Simulation summary

When GdPd2In (Fm-3m) is measured, the volume is 19.27 Å³/atom (diffraction). DFT-HSE06 gives GdPd2In in Immm a mean atomic volume of 19.8 A^3/atom. DFT-PBEsol gives FeIr3 in I4/mmm (remark: without LO-TO splitting) a highest phonon wavenumber at q = 0 (without LO–TO splitting) of 217 cm^-1. DFT-HSE06 gives Mo3TaTi2 in Cmmm, no. 65 (+1% uniaxial strain along [100]) a frequency of the lowest Γ-point optical mode (negative values denote imaginary frequencies) of 114.7 cm^-1. DFT-PBEsol predicts that Ga3NPBi in P1 has a DOS within ~0.4 eV of EF of 0.227 states/eV per atom and a maximum zone-centre phonon frequency ω_max of the modelled cell of 547.7 cm^-1. DFT-r2SCAN predicts that CaRaBaSeO6 in F-43m, no. 216 has a mean atomic volume of 14.1 A^3/atom. DFT-r2SCAN predicts that Pt2Nb in Immm, no. 71 (+1% uniaxial strain along [010]) has a maximum first-shell bond length around niobium of 2.844 Å and a mean strain normal to the load axis of -0.384 %. PET-OMAD-S (machine-learned potential) gives Al3Au6Nb2Ta in Cmmm, no. 65 a shear modulus (VRH average) of 41.93 GPa, a Young's modulus (Voigt–Reuss–Hill average) of 115.7 GPa, an isotropic Poisson ratio (VRH) of 0.380, a longitudinal sound speed in the polycrystalline material of 3.964 km/s, a speed of sound (shear waves, polycrystal) of 1.743 km/s and a Debye temperature from elastic wave velocities of 230.9 K. DFT-PBEsol gives B2Ga2Al3As7 in R3m, no. 160 a frequency of the lowest Γ-point optical mode (negative values denote imaginary frequencies) of 37.83 cm^-1.